First-principles data

Compound; Symmetry; System; Theory; Remark; Result; lab value
SiB6; Pm-3m; -; PBE+D3; D3 may have made this false; average volume per atom 9.8 Å3/atom; volume = 10.06 Å³/atom (diffraction)
TaCl4; C2/m; -; HSE06, corrected for spin-orbit coupling; -; calculated smallest direct band-gap energy Eg,dir 2.26 eV; -
rocksalt AgBr; -; -; DFT-LDA; -; high-frequency dielectric constant ε∞ 6.93; electronic permittivity = 4.6 (table mostly at 300 K)
cotunnite-type BaH2; -; -; BEEF-vdW, with its ensemble's spread; -; E_f -0.55 eV per atom; formation enthalpy = -40.9 kcal/mol (298 K)
GaCl3; C2/m; -; r²SCAN; -; average volume per atom 31.1 Å3/atom; volume = 29.31 Å³/atom (diffraction)
diaspore (AlO(OH)); -; -; r²SCAN; -; E_f -2.51 eV per atom; formation enthalpy = -2000 kJ/mol for Al2O3(H2O) (diaspore, 298 K)
SbSeI; Pnma; -; GGA-PBE; -; highest Γ-point phonon frequency including LO-TO splitting 213 1/cm; -
grossular (Ca3Al2Si3O12); -; -; optB86b-vdW; -; "C33 308 GPa; C44 97.6 GPa; C66 97.6 GPa"; C44 = 104.6 GPa (grossular, garnet, single crystal, 298 K, 99 mol% grossular)
Li3N; P6/mmm; r²SCAN-relaxed geometry; B3LYP; -; calculated band-gap energy 2.67 eV; band gap = 2.2 eV (300 K)
α-GeS; -; -; r²SCAN0; -; average volume per atom 22.2 Å3/atom; volume = 20.48 Å³/atom (diffraction)
alpha-Cr2O3; -; -; HSEsol; -; calculated band-gap energy 4.43 eV; band gap = 3.3 eV (crystalline)
pyrochlore Nd2Zr2O7; -; -; revPBE; without LO-TO splitting; highest Γ-point phonon frequency 714 1/cm; -
polydymite (Ni3S4); -; -; optB86b-vdW; -; a 9.402 Å; a = 9.46 Å (cubic)
B2 RuAl; Pm-3m; -; r²SCAN; -; average volume per atom 13.3 Å3/atom; volume = 13.39 Å³/atom (diffraction)
rock-salt ThN; Fm-3m; -; rVV10; -; E_f -1.63 eV per atom; formation enthalpy = -93.5 kcal/mol (single crystal, 298 K)
hP12-WB2; P63/mmc; -; revTPSS; -; "C33 730 GPa; C44 248 GPa; C66 234 GPa"; -